{"compound": "cubic CrInCs2Cl6", "space_group": "Fm-3m", "method": "r2SCAN50", "remark": "not the ground state", "largest on-site spin moment [μ_B]": 3.045}
{"compound": "tetragonal Mg2CaBN3", "space_group": "I4/mmm", "method": "LDA", "V/N [Å3/atom]": 12}
{"compound": "orthorhombic Fr2P3", "space_group": "Fmmm", "method": "HSE06", "calculated lowest direct band-gap energy E_dir [eV]": 1.374}
{"compound": "Rb2TeCl4I2", "space_group": "I4/m", "method": "PET-OMat-S (machine-learned potential)", "remark": "without LO-TO splitting", "highest-frequency Γ mode without LO–TO splitting [cm⁻¹]": 250}
{"compound": "rhombohedral ordered Zr0.5Ti0.5PdSi", "space_group": "R3m", "system": "(11-20)-plane biaxial strain: +2.4%, cell clamped out of plane", "method": "r2SCAN", "remark": "doubtful", "CBM effective mass [mₑ]": 1.03}
{"compound": "hexagonal NbNaTe2", "space_group": "P-6m2", "method": "LAK", "CBM effective mass [mₑ]": 0.55}
{"compound": "triclinic C10H5ClO3", "space_group": "P-1", "system": "pressure: 2 GPa", "method": "r2SCAN+D3(BJ)-ATM", "V/N [Å3/atom]": 10, "experiment": "C10H5ClO3 (P-1) at ambient pressure: volume 11.05 Å³/atom (100 K, diffraction)"}
{"compound": "trigonal MoSiO2", "space_group": "P3m1", "system": "pressure: 1 GPa", "method": "r2SCAN+rVV10", "V/N [Å3/atom]": 11}
{"compound": "Mo2O3", "space_group": "R-3c", "system": "+2% uniaxial strain along [11-20]", "method": "r2SCAN", "D(E) averaged from about 0.2 eV below to about 0.2 eV above EF [states/eV per atom]": 0.143, "strain energy [meV atom⁻¹]": 3.790, "applied uniaxial stress (σ > 0 for tension) [GPa]": 5.909}
{"compound": "tetragonal CoHfYGe2", "space_group": "I-4m2", "method": "MACE-MPA-0 (machine-learned potential)", "heat of formation [eV per atom]": -0.6}
{"compound": "monoclinic In4SiS4", "space_group": "Cc", "system": "uniaxial strain ε = -2% along [010]", "method": "PBEsol", "distance from In to its farthest first-shell neighbor [Å]": 3.689, "average transverse strain [%]": 0.963}
{"compound": "monoclinic C6I6 (hexaiodobenzene)", "space_group": "P21/c", "system": "under biaxial strain of -2.25% in the (001) plane", "method": "r2SCAN+D3(BJ)", "CBM effective mass [mₑ]": 0.62}
{"compound": "orthorhombic Mo3Nb2Ti", "space_group": "Cmmm", "system": "under biaxial strain of +1.5% in the (010) plane", "method": "PET-MAD-S 1.6 (machine-learned potential)", "strain energy [meV atom⁻¹]": 4.399, "mean in-plane normal stress in the tension-positive convention [GPa]": 2.834}
{"compound": "trigonal BiZnSrH", "space_group": "P3m1", "method": "RPA@r2SCAN", "remark": "doubtful: it includes the strain energy of another functional's geometry", "heat of formation [eV per atom]": -0.6}
{"compound": "trigonal Sn3Ta2Te10", "space_group": "P-3m1", "system": "under biaxial strain of +2% in the (0001) plane", "method": "LDA", "D(E) averaged from about 0.4 eV below to about 0.4 eV above EF [states/eV per atom]": 0.596}
{"compound": "tetragonal SnCu8", "space_group": "I4/mmm", "method": "LDA", "V/N [Å3/atom]": 12}
{"compound": "rhombohedral NiFe3Ta2", "space_group": "R-3m", "system": "moments aligned in the same direction", "method": "PBEsol", "magnetic moment per atom [μB per atom]": 0.5}
{"compound": "monoclinic Cu2Ba3P4", "space_group": "C2/m", "method": "PET-OMat-S (machine-learned potential)", "heat of formation [eV per atom]": -0.7}
{"compound": "Ca2LuAu7P3", "space_group": "I-4m2", "method": "MACE-MPA-0 (machine-learned potential)", "heat of formation [eV per atom]": -0.6}
{"compound": "bronze-phase titania", "system": "uniaxial strain ε = -0.5% along [100]", "method": "PBEsol", "calculated E_gap [eV]": 2.8, "experiment": "TiO2 (TiO2 (B), C2/m): band gap 3.0 eV (n-type)"}
{"compound": "tetragonal NiTa2Si2", "space_group": "P4/mbm", "method": "TM", "heat of formation [eV per atom]": -0.6}
{"compound": "monoclinic ordered WS0.75Se1.25", "space_group": "Pm", "system": "under biaxial strain of +0.8% in the (001) plane", "method": "r2SCAN+D3(BJ)", "distance from Se to its farthest first-shell neighbor [Å]": 2.538, "lattice strain perpendicular to the (001) planes [%]": -0.320}
{"compound": "rhombohedral Pb3MgS3Se", "space_group": "R3m", "method": "PBEsol", "imaginary refractive index (193 nm)": 1.680}
{"compound": "trigonal Nb2ZrSi2C5", "space_group": "P3m1", "method": "r2SCAN", "V/N [Å3/atom]": 13}